Computed values

r2SCAN predicts that L12 YPt3 (space group Pm-3m) has a volume of 17 Å³ per atom. In experiments on YPt3 (Pm-3m), the volume is 16.84 Å³/atom (diffraction).